Simulation summary

- CrHf2N3 [P-3m1], +3% biaxial strain in the (0001) plane: DFT (PBE) (remark: doubtful) spin polarization ratio near the Fermi energy -3.14 %
- VBiPb2O6 [P4/mmm], at 3 GPa: DFT (PBEsol) (remark: not the ground state) spin polarization ratio near the Fermi energy 71.83 %, largest local spin magnetic moment μ_spin 0.721 μ_B
- R-phase FeBiO3, -1.5% biaxial strain in the (0001) plane: DFT (PBE) (remark: not the ground state) spin polarization ratio near the Fermi energy -50.14 %, largest local spin magnetic moment μ_spin 3.186 μ_B, strain energy per atom 4.830 meV per atom, direction-averaged in-plane stress σ_ip (positive for tension) -3.458 GPa [experiment: unstrained FeBiO3 (rhombohedrally distorted perovskite, R3c): ordered moment = 4.11 μB (single crystal, for Fe)]
- FeMn2Te3 [R-3c], at 8 GPa: DFT (PBEsol) (remark: doubtful) spin polarization ratio near the Fermi energy -14.75 %, largest local spin magnetic moment μ_spin 1.261 μ_B
- Y2TiAlO6 [Fm-3m]: DFT (PBEsol) spin polarization ratio near the Fermi energy 35.35 %, largest local spin magnetic moment μ_spin 0.278 μ_B
- L21 Ni2MnSi: PW91 spin polarization ratio near the Fermi energy -26.10 %, largest local spin magnetic moment μ_spin 3.140 μ_B
- Al4Eu [I4/mmm]: rev-vdW-DF2+U (remark: doubtful) spin polarization ratio near the Fermi energy 8.49 %
- ordered Ba0.5Sr0.5RuO3 [P4/mmm], -1.5% biaxial strain in the (001) plane: DFT (PBE) (remark: doubtful) spin polarization ratio near the Fermi energy 1.60 %, largest local spin magnetic moment μ_spin 1.236 μ_B
- Bi2RuFeO6 [R3], -1.6% uniaxial strain along [0001]: DFT (PBE) (remark: doubtful) spin polarization ratio near the Fermi energy 28.40 %, strain energy per atom -2.643 meV per atom
- VLaSe4 [P-6m2]: r2SCAN+rVV10 spin polarization ratio near the Fermi energy 87.28 %, largest local spin magnetic moment μ_spin 2.190 μ_B
- Co2Pd2Mn [R3m], -1.2% biaxial strain in the (0001) plane: DFT (PBEsol) spin polarization ratio near the Fermi energy -24.53 %, direction-averaged in-plane stress σ_ip (positive for tension) -3.861 GPa
- NiMnCoFe [Pmmm], on the lattice of FeCoPtNi: DFT (PBEsol) (remark: doubtful) spin polarization ratio near the Fermi energy -19.70 %, largest local spin magnetic moment μ_spin 2.899 μ_B
- VZrN2 [P4/mmm]: DFT-LDA (remark: doubtful) spin polarization ratio near the Fermi energy 14.12 %, largest local spin magnetic moment μ_spin 0.298 μ_B
- ordered Hf0.5Ti0.5VO4 [Cmm2], +2.4% uniaxial strain along [100], other dimensions held: DFT (PBE) (remark: doubtful: the average over energy may be far from the value at the Fermi level itself, and can even change the other way) spin polarization ratio near the Fermi energy 94.90 %
- PrBa2SbO6 [Fm-3m], +0.8% biaxial strain in the (110) plane: DFT (PBEsol) spin polarization ratio near the Fermi energy 100 %, largest local spin magnetic moment μ_spin 1.803 μ_B, strain energy per atom 1.234 meV per atom, direction-averaged in-plane stress σ_ip (positive for tension) 1.750 GPa
- PdFe3Li3O8 [R-3m], -0.8% biaxial strain in the (0001) plane: DFT (PBEsol) spin polarization ratio near the Fermi energy -2.02 %, largest local spin magnetic moment μ_spin 3.734 μ_B, strain energy per atom 1.273 meV per atom, direction-averaged in-plane stress σ_ip (positive for tension) -2.256 GPa
- VW4N5 [I4/m], at 3 GPa: DFT (PBE) spin polarization ratio near the Fermi energy 55.35 %
- TaVO4 [Cmmm]: r2SCAN meta-GGA spin polarization ratio near the Fermi energy 98.75 %, largest local spin magnetic moment μ_spin 1.537 μ_B
- CrH2 [Fm-3m], on the lattice of VH2: DFT (PBE) spin polarization ratio near the Fermi energy 33.83 %
- Pd6FeMn [Fm-3m], on the lattice of MnFeNi6: DFT (PBE) (remark: doubtful) spin polarization ratio near the Fermi energy 11.10 %
- Fe2Pd [I4/mmm]: DFT (PBEsol) (remark: doubtful) spin polarization ratio near the Fermi energy -59.82 %
- Al2CuCo2 [I4/mmm]: DFT (PBE) spin polarization ratio near the Fermi energy -54.22 %, largest local spin magnetic moment μ_spin 1.225 μ_B, direction-averaged Drude plasma frequency 4.834 eV, ħω_p,ab 4.823 eV, c-axis Drude plasma frequency 4.856 eV, directionally averaged resistivity–mean free path product 11.04 10⁻¹⁶ Ω m²
- RuTiSr2O6 [P4/mmm], +0.8% biaxial strain in the (001) plane: r2SCAN meta-GGA (remark: doubtful) spin polarization ratio near the Fermi energy -88.92 %, largest local spin magnetic moment μ_spin 1.427 μ_B
- NiFeB2 [Amm2], +2.4% uniaxial strain along [010]: DFT-LDA (remark: doubtful) spin polarization ratio near the Fermi energy -19.79 %